Calculated properties

Crystal  Space group  Theory  Formation energy per atom [eV per atom]  measured
alpha-Si3N4  -  DFT (LDA)  -1.44  formation enthalpy -828.7 kJ/mol (powder, 298.15 K, fluorine combustion calorimetry)
HfNbTi2O8  No. 89  DFT-PBEsol  -3.07  -